Calculated properties

PdGeAs [F-43m]; PBE (remark: without LO-TO splitting); top optical phonon 160 cm-1
1T-HfS2 [#164], +2% uniaxial strain along [11-20]; PBE+D3(BJ) (remark: without LO-TO splitting); top optical phonon 329 cm-1; vs measured: unstrained HfS2 (1T, P-3m1): highest zone-centre phonon 337.4 cm⁻¹ (single crystal, 300 K, Raman scattering)
rhombohedral KBiTe2 [#166], +1.6% biaxial strain in the (0001) plane, other dimensions held; PBE (remark: without LO-TO splitting); top optical phonon 118 cm-1
wurtzite SiGe [P63mc], -1.2% uniaxial strain along [11-20]; GFN1-xTB (tight binding) (remark: without LO-TO splitting); top optical phonon 339 cm-1; vs measured: Si0.5Ge0.5 (diamond-type random alloy, Fd-3m): highest zone-centre phonon 490 cm⁻¹ (film, 300 K, Raman scattering)
hexagonal TiSiC2 [#186], -3% biaxial strain in the (0001) plane, other dimensions held; PET-MAD-S 1.6 (machine-learned potential) (remark: without LO-TO splitting); top optical phonon 876 cm-1
double perovskite Cs2AgInBr6 [#225]; MACE-MPA-0 (machine-learned potential) (remark: without LO-TO splitting); top optical phonon 160 cm-1
CaZn2S2Se [P3m1]; PBEsol (remark: without LO-TO splitting); top optical phonon 351 cm-1
tetragonal ordered InAs0.5P0.5 [#115], -2% uniaxial strain along [001]; GFN1-xTB (tight binding) (remark: without LO-TO splitting); top optical phonon 331 cm-1
cubic Na3TaS4 [#217]; PET-OMat-S (machine-learned potential) (remark: without LO-TO splitting); top optical phonon 424 cm-1
hexagonal ScAl3C3 [#187]; PET-OMat-S (machine-learned potential) (remark: without LO-TO splitting); top optical phonon 705 cm-1
tetragonal ordered Sn0.2Si0.8C [#119], +1.5% biaxial strain in the (001) plane; PBE (remark: without LO-TO splitting); top optical phonon 838 cm-1
triclinic SbI3Cl8 [#2], +1% uniaxial strain along [100]; PBE+D3(BJ) (remark: without LO-TO splitting); top optical phonon 341 cm-1
trigonal GeSi5 [#164]; GFN1-xTB (tight binding) (remark: without LO-TO splitting); top optical phonon 454 cm-1
monoclinic Co3Ni2Si10 [#12]; PET-OMat-S (machine-learned potential) (remark: without LO-TO splitting); top optical phonon 386 cm-1
InAl5N6 [P3m1], at 10 GPa; PBEsol (remark: without LO-TO splitting); top optical phonon 883 cm-1
rhombohedral NaCuClI [#160], at 2 GPa; PBE (remark: without LO-TO splitting); top optical phonon 274 cm-1
ZrTiS4 [P-3m1], +1.8% shear strain between [0001] and [1-100]; PBE+D3(BJ) (remark: without LO-TO splitting); top optical phonon 368 cm-1
orthorhombic Cu4AlVO6 [#22]; SevenNet-l3i5 (machine-learned potential) (remark: without LO-TO splitting); top optical phonon 571 cm-1
rhombohedral CaMgS2 [#166]; PBE (remark: without LO-TO splitting); top optical phonon 307 cm-1
trigonal Cs3Bi2Br9 [#164], +4.5% uniaxial strain along [1-100]; PBEsol (remark: without LO-TO splitting); top optical phonon 186 cm-1; vs measured: unstrained Cs3Bi2Br9 (vacancy-ordered layered perovskite, P-3m1): highest zone-centre phonon 190 cm⁻¹ (300 K, Raman spectroscopy)
TaNb2P3 [P-3m1]; SevenNet-0 (machine-learned potential) (remark: without LO-TO splitting); top optical phonon 322 cm-1
orthorhombic CdHgPCl [#25], -1.2% biaxial strain in the (010) plane; PBE (remark: without LO-TO splitting); top optical phonon 362 cm-1
cubic Li3Bi [#225], +2.4% biaxial strain in the (001) plane, other dimensions held; CHGNet 0.3.0 (machine-learned potential) (remark: without LO-TO splitting); top optical phonon 227 cm-1
orthorhombic TiSi [#65], +1.5% biaxial strain in the (010) plane; PBEsol (remark: without LO-TO splitting); top optical phonon 352 cm-1
hexagonal ordered Sc0.5Al0.5N [#187]; MACE-MPA-0 (machine-learned potential) (remark: without LO-TO splitting); top optical phonon 631 cm-1
2H-SnS2 [P-3m1], +3% biaxial strain in the (0001) plane, other dimensions held; PBEsol+D3(BJ) (remark: without LO-TO splitting); top optical phonon 316 cm-1; vs measured: unstrained SnS2 (P-3m1): highest zone-centre phonon 339 cm⁻¹ (single crystal, room-temperature far-infrared reflectivity)
marcasite-type RuAs2; PBE (remark: without LO-TO splitting); top optical phonon 293 cm-1
TiMoCN [R3m]; SevenNet-0 (machine-learned potential) (remark: without LO-TO splitting); top optical phonon 517 cm-1
Sb3As [R-3m], -1.5% biaxial strain in the (0001) plane; PET-OMAD-S (machine-learned potential) (remark: without LO-TO splitting); top optical phonon 165 cm-1
rutile TiO2 [P42/mnm], -0.75% biaxial strain in the (001) plane; PBE (remark: without LO-TO splitting); top optical phonon 790 cm-1; vs measured: unstrained TiO2 (rutile, P42/mnm): highest zone-centre phonon 826 cm⁻¹ (Raman-active B2g mode)
InGa2PAs2 [P3m1], +1% uniaxial strain along [11-20]; GFN1-xTB (tight binding) (remark: without LO-TO splitting); top optical phonon 332 cm-1
InSe, sheet, +3% biaxial strain in its plane; PET-OMat-S (machine-learned potential) (remark: without LO-TO splitting); top optical phonon 203 cm-1